orthorhombic ZrPdGe (#62) by r2SCAN => ρ 8.728 g/cc, average nearest-neighbor distance 2.622 angstrom, lattice parameter a 6.708 angstrom, unit-cell edge length b 3.963 angstrom, lattice constant c 7.736 angstrom, average distance between Pd and its 12 nearest neighbours 2.883 angstrom; vs measured: a = 6.677, b = 3.954, c = 7.702 Å (quoted from experiment, on the paper's own axes)
monoclinic Ba₂ZnHg₃Al₂Ge₂ (#5) by r2SCAN => ρ 7.755 g/cc, average nearest-neighbor distance 2.838 angstrom, lattice parameter a 6.455 angstrom, unit-cell edge length b 11.72 angstrom, lattice constant c 6.462 angstrom, β (conventional cell) 91.62 degrees